Relaxed structures from a DFT study of Cr on As's site in As2Se3 (C2/m)

They can include metastable forms and reference structures, such as a clean host or a free molecule. Learned potentials proposed many of the starting structures, and made any amorphous part.

A periodic cell (19 As, 1 Cr and 30 Se atoms, charge -1, net moment 2 μB), relaxed in HSE06:
50
Lattice="-0.8078 0 9.4708 6.8407 -9.333 0.0162 6.8407 9.333 0.0162" pbc="T T T"
Se 5.024 -1.797 0.181
Se 5.033 1.776 0.179
Se 4.978 -5.598 0.341
Se 4.999 5.581 0.32
Se 11.786 -0.004 0.376
As 9.554 -3.746 1.302
As 2.768 -1.83 1.256
As 9.526 0.004 1.34
As 2.79 1.815 1.278
As 9.543 3.745 1.33
Se 7.135 -7.485 2.697
Se 7.043 -3.792 2.692
Se 6.989 -0.015 2.715
Se 7.015 3.77 2.687
Se 7.118 7.469 2.69
Se 3.426 -3.783 3.233
Se 10.185 -1.862 3.211
Se 3.465 -0.019 3.222
Se 10.163 1.847 3.196
Se 3.459 3.741 3.262
As 8.053 -5.633 4.046
As 7.935 -1.904 4.004
As 1.217 -0.011 4.009
As 7.906 1.879 3.999
As 8.022 5.609 4.033
As 4.842 -1.939 5.415
As 4.819 1.923 5.384
As 4.826 5.629 5.436
As 4.833 -5.646 5.453
As 11.677 -0.006 5.482
Se 9.453 -3.712 6.332
Se 9.45 3.692 6.331
Se 2.644 -1.823 6.368
Se 9.447 -0.009 6.363
Se 2.635 1.793 6.368
Se 5.798 -3.773 6.749
Se 5.795 3.74 6.719
Se 5.785 -7.499 6.789
Se 5.616 -0.012 6.778
Se 5.784 7.486 6.774
Cr 3.409 -0.011 8.014
As 3.362 -3.74 8.19
As 10.149 -1.87 8.174
As 10.142 1.858 8.193
As 3.383 3.724 8.189
Se 7.927 -5.66 9.19
Se 7.88 -1.924 9.178
Se 1.178 -0.002 9.182
Se 7.872 1.876 9.178
Se 7.907 5.641 9.178

A periodic cell (19 As, 1 Cr and 30 Se atoms, charge +3, net moment 2 μB), relaxed in HSE06:
50
Lattice="-0.8078 0 9.4708 6.8407 -9.333 0.0162 6.8407 9.333 0.0162" pbc="T T T"
Se 5.046 -1.817 0.213
Se 5.047 1.821 0.211
Se 4.998 -5.623 0.295
Se 11.797 -0.003 0.297
Se 5 5.626 0.292
As 9.551 -3.706 1.303
As 2.802 -1.865 1.312
As 9.504 -0.001 1.307
As 2.805 1.863 1.316
As 9.548 3.708 1.3
Se 7.041 -3.777 2.633
Se 7.037 3.772 2.631
Se 7.147 -7.477 2.665
Se 6.983 -0.001 2.656
Se 7.144 7.471 2.663
Se 3.402 -3.717 3.198
Se 10.16 -1.871 3.172
Se 10.16 1.871 3.162
Se 3.404 3.711 3.204
Se 3.431 -0.005 3.282
As 7.999 -5.612 4.049
As 7.908 -1.89 3.986
As 1.171 -0.004 4.042
As 7.908 1.886 3.984
As 7.997 5.607 4.044
As 4.842 -1.891 5.445
As 4.845 1.89 5.445
As 4.879 -5.603 5.475
As 11.72 0.003 5.492
As 4.878 5.606 5.474
Se 9.489 -3.752 6.316
Se 9.469 0.003 6.321
Se 9.49 3.751 6.32
Se 2.657 -1.809 6.429
Se 2.658 1.806 6.427
Se 5.802 -7.478 6.838
Se 5.794 -3.744 6.836
Se 5.794 3.745 6.834
Se 5.799 7.482 6.839
Se 5.648 -0.002 6.865
Cr 3.403 0.001 8.086
As 3.376 -3.739 8.188
As 10.16 -1.858 8.158
As 10.162 1.856 8.161
As 3.377 3.739 8.188
Se 7.917 -5.7 9.248
Se 7.862 -1.915 9.195
Se 1.178 0.002 9.245
Se 7.862 1.904 9.193
Se 7.914 5.695 9.239

A periodic cell (19 As, 1 Cr and 30 Se atoms, charge -1, net moment 2 μB), relaxed in HSE06:
50
Lattice="-0.8078 0 9.4708 6.8407 -9.333 0.0162 6.8407 9.333 0.0162" pbc="T T T"
Se 5.035 -1.786 0.197
Se 5.039 1.786 0.192
Se 4.995 -5.596 0.33
Se 5.001 5.598 0.322
Se 11.8 -0.001 0.362
As 9.561 -3.761 1.315
As 2.789 -1.819 1.272
As 2.796 1.821 1.283
As 9.554 3.756 1.329
As 9.526 -0.001 1.357
Se 7.137 -7.481 2.715
Se 7.054 -3.807 2.702
Se 7.017 -0.008 2.708
Se 7.045 3.803 2.694
Se 7.128 7.485 2.715
Se 10.195 -1.865 3.239
Se 3.48 -0.001 3.23
Se 10.184 1.866 3.233
Se 3.451 -3.752 3.26
Se 3.465 3.746 3.255
As 7.944 -1.901 4.01
As 1.228 0 4.027
As 7.928 1.893 4.003
As 8.06 -5.63 4.061
As 8.046 5.63 4.057
As 4.801 -5.639 5.442
As 4.845 -1.936 5.417
As 4.851 1.93 5.414
As 4.805 5.645 5.436
As 11.623 0.004 5.465
Se 9.435 -3.715 6.342
Se 2.65 -1.808 6.379
Se 9.408 0.004 6.378
Se 2.655 1.806 6.382
Se 9.43 3.716 6.352
Se 5.791 -3.774 6.744
Se 5.792 3.769 6.74
Se 5.752 -7.497 6.775
Se 5.632 -0.004 6.795
Se 5.755 7.505 6.768
Cr 3.415 -0.004 8.026
As 3.381 -3.744 8.185
As 10.155 -1.855 8.194
As 10.149 1.855 8.195
As 3.39 3.735 8.176
Se 7.931 -5.641 9.195
Se 7.878 -1.891 9.212
Se 1.182 0 9.186
Se 7.874 1.885 9.216
Se 7.924 5.639 9.194

A periodic cell (19 As, 1 Cr and 30 Se atoms, net moment 3 μB), relaxed in DD-RSH-CAM with forces of up to 0.11 eV/Å left:
50
Lattice="-0.8078 0 9.4708 6.8407 -9.333 0.0162 6.8407 9.333 0.0162" pbc="T T T"
Se 5.043 -1.793 0.215
Se 5.044 1.795 0.213
Se 5.017 -5.602 0.32
Se 11.832 0.001 0.341
Se 5.021 5.601 0.317
As 9.569 -3.731 1.322
As 2.776 -1.828 1.283
As 9.555 0.001 1.329
As 2.777 1.83 1.283
As 9.566 3.734 1.324
Se 7.123 -7.467 2.73
Se 7.059 -3.762 2.716
Se 7.045 -0.001 2.723
Se 7.054 3.76 2.714
Se 7.121 7.467 2.73
Se 10.253 -1.865 3.238
Se 3.469 -0.003 3.249
Se 10.249 1.862 3.235
Se 3.47 -3.748 3.284
Se 3.474 3.744 3.285
As 8.065 -5.61 4.103
As 8.005 -1.886 4.054
As 1.218 -0.001 4.063
As 8.001 1.883 4.052
As 8.061 5.607 4.1
As 4.773 -5.611 5.386
As 4.765 -1.9 5.354
As 11.638 0.001 5.438
As 4.766 1.899 5.352
As 4.771 5.609 5.382
Se 9.412 -3.723 6.344
Se 9.413 3.725 6.346
Se 2.586 -1.825 6.37
Se 9.424 -0.001 6.356
Se 2.586 1.822 6.369
Se 5.77 -3.737 6.713
Se 5.771 3.735 6.71
Se 5.763 -7.471 6.763
Se 5.618 -0.002 6.781
Se 5.761 7.471 6.76
Cr 3.381 -0.001 8.026
As 3.383 -3.732 8.195
As 10.188 -1.865 8.177
As 10.187 1.863 8.177
As 3.386 3.731 8.191
Se 7.921 -5.637 9.21
Se 7.891 -1.891 9.215
Se 1.136 -0.001 9.218
Se 7.891 1.884 9.216
Se 7.918 5.634 9.207

A periodic cell (19 As, 1 Cr and 30 Se atoms, charge +3), relaxed in DD-RSH-CAM:
50
Lattice="-0.8078 0 9.4708 6.8407 -9.333 0.0162 6.8407 9.333 0.0162" pbc="T T T"
Se 5.04 -1.69 0.138
Se 5.041 1.802 0.125
Se 5.025 5.613 0.246
Se 5.022 -5.537 0.306
Se 11.838 0.002 0.304
As 2.764 -1.841 1.298
As 9.518 -0.02 1.327
As 2.788 1.858 1.31
As 9.556 3.704 1.343
As 9.563 -3.716 1.357
Se 7.009 -0.018 2.643
Se 7.054 3.741 2.589
Se 7.145 7.454 2.601
Se 7.136 -7.495 2.668
Se 7.086 -3.783 2.655
Se 3.421 -3.771 3.225
Se 10.192 1.869 3.186
Se 10.213 -1.85 3.254
Se 3.444 -0.045 3.284
Se 3.448 3.675 3.282
As 7.95 -1.891 4.026
As 1.178 -0.031 4.029
As 7.921 1.875 3.982
As 8.003 5.588 4.015
As 8.026 -5.644 4.078
As 4.846 -1.897 5.428
As 4.781 1.875 5.391
As 4.822 5.622 5.393
As 4.857 -5.58 5.458
As 11.706 0.039 5.468
Se 9.445 -3.731 6.312
Se 9.463 0.087 6.345
Se 9.468 3.836 6.399
Se 2.662 -1.762 6.476
Se 2.61 1.747 6.464
Se 5.79 -7.441 6.84
Se 5.782 -3.734 6.832
Se 5.74 3.747 6.756
Se 5.759 7.483 6.804
Se 5.62 -0.005 6.864
Cr 3.401 -0.003 8.086
As 3.335 -3.762 8.195
As 10.178 -1.859 8.165
As 10.188 1.836 8.209
As 3.354 3.765 8.155
Se 7.868 -1.964 9.244
Se 1.205 -0.005 9.191
Se 7.874 1.843 9.225
Se 7.912 5.637 9.226
Se 7.915 -5.662 9.28

A periodic cell (19 As, 1 Cr and 30 Se atoms, charge +3, net moment 2 μB), relaxed in DD-RSH-CAM:
50
Lattice="-0.8078 0 9.4708 6.8407 -9.333 0.0162 6.8407 9.333 0.0162" pbc="T T T"
Se 5.048 -1.798 0.224
Se 5.047 1.845 0.184
Se 5.028 5.627 0.247
Se 5.02 -5.608 0.324
Se 11.85 -0.006 0.296
As 9.566 -3.716 1.338
As 2.782 -1.848 1.29
As 9.529 -0.008 1.317
As 2.79 1.855 1.314
As 9.559 3.712 1.323
Se 7.087 -3.775 2.635
Se 7.037 0.001 2.634
Se 7.043 3.76 2.591
Se 7.116 7.455 2.64
Se 7.139 -7.478 2.67
Se 3.4 -3.761 3.186
Se 10.199 -1.839 3.239
Se 10.184 1.897 3.187
Se 3.418 -0.054 3.266
Se 3.44 3.708 3.256
As 7.939 -1.885 4.02
As 1.149 -0.025 4.036
As 7.918 1.894 3.987
As 7.984 5.595 4.027
As 8.021 -5.625 4.079
As 4.833 -1.903 5.429
As 4.798 1.893 5.39
As 4.827 5.614 5.424
As 4.865 -5.587 5.479
As 11.711 0.03 5.477
Se 9.45 -3.716 6.314
Se 9.466 0.068 6.333
Se 2.634 -1.849 6.419
Se 2.609 1.797 6.387
Se 9.48 3.763 6.37
Se 5.636 -0.009 6.829
Se 5.76 3.736 6.788
Se 5.764 7.486 6.83
Se 5.794 -7.458 6.858
Se 5.793 -3.734 6.853
Cr 3.396 0 8.064
As 3.379 -3.749 8.198
As 10.191 -1.864 8.162
As 10.19 1.848 8.191
As 3.384 3.743 8.161
Se 7.87 -1.927 9.249
Se 7.871 1.854 9.212
Se 7.912 5.655 9.222
Se 7.917 -5.661 9.28
Se 1.14 0.008 9.25

A periodic cell (19 As, 1 Cr and 30 Se atoms, charge -1), relaxed in DD-RSH-CAM:
50
Lattice="-0.8078 0 9.4708 6.8407 -9.333 0.0162 6.8407 9.333 0.0162" pbc="T T T"
Se 5.039 -1.821 0.176
Se 5.055 1.8 0.194
Se 4.987 -5.607 0.328
Se 5.006 5.585 0.3
Se 11.796 -0.007 0.351
As 2.774 -1.81 1.241
As 9.551 -3.758 1.292
As 9.521 0.008 1.315
As 2.788 1.804 1.261
As 9.549 3.745 1.337
Se 7.072 -3.793 2.737
Se 7.006 -0.025 2.712
Se 7.034 3.762 2.718
Se 7.157 -7.488 2.793
Se 7.144 7.467 2.779
Se 10.229 -1.862 3.209
Se 3.524 -0.011 3.245
Se 10.197 1.837 3.2
Se 3.47 -3.802 3.269
Se 3.505 3.749 3.278
As 7.941 1.867 4.035
As 7.992 -1.906 4.055
As 1.288 -0.007 4.114
As 8.075 5.599 4.125
As 8.118 -5.632 4.15
As 4.77 -1.891 5.343
As 4.795 1.888 5.31
As 4.752 -5.611 5.38
As 11.637 -0.003 5.443
As 4.762 5.604 5.356
Se 9.406 -3.712 6.308
Se 2.586 -1.835 6.34
Se 9.411 -0.01 6.346
Se 2.615 1.807 6.3
Se 9.389 3.681 6.313
Se 5.762 -3.751 6.706
Se 5.624 -0.008 6.749
Se 5.774 3.741 6.688
Se 5.757 -7.481 6.762
Se 5.752 7.468 6.751
Cr 3.378 0.013 8.006
As 3.369 -3.7 8.182
As 10.153 -1.881 8.162
As 10.157 1.869 8.18
As 3.401 3.682 8.183
Se 7.918 -5.672 9.189
Se 7.866 -1.927 9.182
Se 1.122 -0.008 9.216
Se 7.866 1.88 9.189
Se 7.901 5.657 9.205

A periodic cell (19 As, 1 Cr and 30 Se atoms, charge -1, net moment 4 μB), relaxed in DD-RSH-CAM:
50
Lattice="-0.8078 0 9.4708 6.8407 -9.333 0.0162 6.8407 9.333 0.0162" pbc="T T T"
Se 4.989 -5.629 0.305
Se 5.076 -1.939 0.282
Se 11.8 -0.008 0.343
Se 5.077 1.905 0.265
Se 5 5.611 0.288
As 9.537 -3.737 1.316
As 2.786 -1.844 1.268
As 9.515 0 1.293
As 2.796 1.825 1.274
As 9.534 3.731 1.334
Se 7.084 -3.774 2.718
Se 7.012 -0.014 2.704
Se 7.059 3.755 2.715
Se 7.166 -7.481 2.802
Se 7.15 7.461 2.796
Se 10.235 -1.854 3.194
Se 3.532 -0.017 3.247
Se 10.22 1.835 3.186
Se 3.481 -3.803 3.259
Se 3.502 3.773 3.273
As 7.995 -1.892 4.044
As 7.975 1.867 4.036
As 1.294 -0.011 4.126
As 8.097 5.603 4.146
As 8.12 -5.628 4.16
As 4.728 -1.904 5.31
As 4.712 1.893 5.281
As 4.766 -5.616 5.382
As 11.659 -0.009 5.44
As 4.757 5.598 5.365
Se 2.534 1.884 6.247
Se 9.399 -3.697 6.311
Se 2.541 -1.906 6.262
Se 9.425 -0.008 6.308
Se 9.402 3.676 6.314
Se 5.756 -3.749 6.699
Se 5.597 -0.009 6.707
Se 5.745 3.726 6.681
Se 5.764 -7.481 6.769
Se 5.76 7.464 6.762
Cr 3.401 -0.013 8.048
As 3.39 -3.73 8.21
As 10.157 -1.874 8.152
As 10.155 1.861 8.164
As 3.399 3.716 8.21
Se 7.913 -5.664 9.214
Se 7.86 -1.914 9.17
Se 1.127 -0.005 9.247
Se 7.858 1.877 9.169
Se 7.906 5.645 9.206

A periodic cell (19 As, 1 Cr and 30 Se atoms, charge +3, net moment 2 μB), relaxed in DD-RSH-CAM:
50
Lattice="-0.8078 0 9.4708 6.8407 -9.333 0.0162 6.8407 9.333 0.0162" pbc="T T T"
Se 5.057 -1.824 0.211
Se 5.059 1.825 0.21
Se 5.008 -5.619 0.297
Se 11.807 -0.002 0.301
Se 5.01 5.621 0.295
As 9.547 -3.714 1.32
As 2.785 -1.849 1.316
As 9.499 -0.001 1.307
As 2.787 1.848 1.32
As 9.545 3.715 1.317
Se 7.041 -3.766 2.618
Se 6.987 -0.001 2.627
Se 7.037 3.761 2.618
Se 7.127 -7.481 2.666
Se 7.125 7.477 2.664
Se 3.427 -3.746 3.213
Se 10.17 -1.855 3.18
Se 10.17 1.856 3.172
Se 3.429 3.743 3.22
Se 3.435 -0.005 3.297
As 8.007 -5.605 4.042
As 7.911 -1.879 3.987
As 7.911 1.876 3.986
As 8.006 5.6 4.037
As 1.165 -0.004 4.055
As 4.83 -1.889 5.432
As 4.833 1.889 5.432
As 4.878 -5.613 5.468
As 11.735 0.002 5.475
As 4.877 5.616 5.467
Se 9.478 -3.74 6.312
Se 9.48 0.001 6.315
Se 9.478 3.738 6.314
Se 2.629 -1.821 6.414
Se 2.631 1.818 6.411
Se 5.793 -3.743 6.834
Se 5.793 3.745 6.832
Se 5.796 -7.487 6.861
Se 5.661 -0.002 6.851
Se 5.793 7.49 6.863
Cr 3.4 0 8.072
As 3.387 -3.733 8.185
As 10.172 -1.867 8.16
As 10.173 1.865 8.162
As 3.389 3.732 8.185
Se 7.862 -1.908 9.201
Se 1.15 0.002 9.249
Se 7.861 1.897 9.2
Se 7.916 5.68 9.249
Se 7.918 -5.683 9.257

A periodic cell (19 As, 1 Cr and 30 Se atoms, charge -1, net moment 2 μB), relaxed in DD-RSH-CAM:
50
Lattice="-0.8078 0 9.4708 6.8407 -9.333 0.0162 6.8407 9.333 0.0162" pbc="T T T"
Se 5.049 -1.796 0.206
Se 5.054 1.796 0.203
Se 5.004 -5.601 0.325
Se 5.011 5.603 0.317
Se 11.808 0 0.355
As 9.558 -3.758 1.316
As 2.787 -1.824 1.279
As 2.793 1.826 1.288
As 9.549 3.753 1.33
As 9.521 0 1.356
Se 7.146 -7.481 2.721
Se 7.064 -3.81 2.701
Se 7.028 -0.009 2.707
Se 7.05 3.806 2.692
Se 7.137 7.486 2.722
Se 10.207 -1.868 3.248
Se 3.493 -0.001 3.24
Se 10.193 1.868 3.243
Se 3.463 -3.75 3.265
Se 3.479 3.744 3.261
As 7.948 -1.904 4.021
As 1.236 0.001 4.044
As 7.929 1.896 4.011
As 8.066 -5.627 4.075
As 8.049 5.627 4.07
As 4.788 -5.635 5.426
As 4.833 -1.931 5.403
As 11.613 0.004 5.45
As 4.839 1.925 5.401
As 4.793 5.642 5.42
Se 9.421 -3.718 6.338
Se 9.415 3.719 6.348
Se 2.633 -1.815 6.371
Se 9.396 0.003 6.368
Se 2.637 1.812 6.373
Se 5.781 -3.771 6.741
Se 5.783 3.766 6.737
Se 5.741 -7.494 6.771
Se 5.642 -0.005 6.785
Se 5.744 7.502 6.765
Cr 3.418 -0.002 8.028
As 3.389 -3.745 8.182
As 10.164 -1.853 8.188
As 10.159 1.855 8.188
As 3.398 3.735 8.172
Se 7.926 -5.641 9.198
Se 7.872 -1.889 9.216
Se 1.17 0 9.195
Se 7.868 1.883 9.22
Se 7.919 5.639 9.198

A periodic cell (20 As and 30 Se atoms), relaxed in DD-RSH-CAM:
50
Lattice="-0.8078 0 9.4708 6.8407 -9.333 0.0162 6.8407 9.333 0.0162" pbc="T T T"
Se 5.012 -5.598 0.31
Se 5.03 -1.864 0.273
Se 11.833 0.001 0.34
Se 5.037 1.863 0.27
Se 5.022 5.599 0.299
As 9.557 -3.715 1.336
As 2.737 -1.871 1.309
As 9.545 0.006 1.34
As 2.745 1.869 1.312
As 9.553 3.723 1.344
Se 7.119 -3.747 2.741
Se 7.069 -0.003 2.736
Se 7.1 3.742 2.738
Se 7.158 -7.473 2.767
Se 7.149 7.472 2.763
Se 3.477 -3.76 3.243
Se 10.274 -1.851 3.223
Se 3.519 -0.007 3.249
Se 10.265 1.853 3.217
Se 3.494 3.75 3.259
As 8.102 -5.604 4.118
As 8.04 -1.867 4.087
As 1.291 -0.002 4.117
As 8.029 1.865 4.082
As 8.087 5.6 4.11
As 4.796 -5.606 5.412
As 4.766 -1.879 5.377
As 4.75 1.879 5.363
As 4.784 5.604 5.399
As 11.66 0.001 5.453
Se 9.41 -3.716 6.323
Se 2.561 -1.873 6.293
Se 9.423 0.002 6.332
Se 2.552 1.866 6.292
Se 9.415 3.716 6.324
Se 5.76 -3.746 6.744
Se 5.73 -0.002 6.721
Se 5.754 3.742 6.727
Se 5.77 -7.472 6.787
Se 5.765 7.472 6.781
As 3.365 -0.001 8.137
As 3.36 -3.742 8.193
As 10.174 -1.866 8.185
As 10.169 1.866 8.19
As 3.366 3.741 8.192
Se 7.894 -5.62 9.24
Se 7.872 -1.89 9.218
Se 1.061 0.003 9.242
Se 7.87 1.876 9.213
Se 7.889 5.617 9.234

A periodic cell (19 As, 1 Cr and 30 Se atoms, charge -1, net moment 4 μB), relaxed in HSE06:
50
Lattice="-0.8078 0 9.4708 6.8407 -9.333 0.0162 6.8407 9.333 0.0162" pbc="T T T"
Se 5.058 1.889 0.245
Se 4.985 -5.625 0.302
Se 5.059 -1.926 0.268
Se 11.793 -0.009 0.342
Se 4.995 5.603 0.286
As 9.539 -3.735 1.323
As 2.787 -1.845 1.264
As 9.522 0 1.288
As 2.791 1.825 1.264
As 9.539 3.728 1.337
Se 7.086 -3.776 2.722
Se 7.009 -0.013 2.709
Se 7.062 3.755 2.719
Se 7.164 -7.481 2.804
Se 7.151 7.461 2.799
Se 10.229 -1.849 3.183
Se 3.53 -0.017 3.238
Se 10.217 1.832 3.179
Se 3.476 -3.804 3.255
Se 3.495 3.776 3.269
As 7.995 -1.891 4.032
As 7.98 1.867 4.026
As 1.303 -0.011 4.117
As 8.101 5.608 4.141
As 8.121 -5.635 4.156
As 4.726 -1.903 5.322
As 4.709 1.893 5.291
As 4.774 -5.618 5.396
As 4.763 5.6 5.378
As 11.664 -0.009 5.454
Se 2.538 1.879 6.245
Se 9.408 -3.694 6.313
Se 2.547 -1.894 6.268
Se 9.435 -0.009 6.316
Se 9.413 3.674 6.315
Se 5.758 -3.749 6.698
Se 5.569 -0.008 6.736
Se 5.744 3.728 6.679
Se 5.772 -7.484 6.771
Se 5.766 7.467 6.766
Cr 3.396 -0.013 8.044
As 3.387 -3.731 8.219
As 10.151 -1.88 8.153
As 10.149 1.864 8.161
As 3.389 3.716 8.215
Se 7.911 -5.662 9.216
Se 7.865 -1.916 9.169
Se 1.15 -0.007 9.233
Se 7.864 1.883 9.165
Se 7.91 5.642 9.21
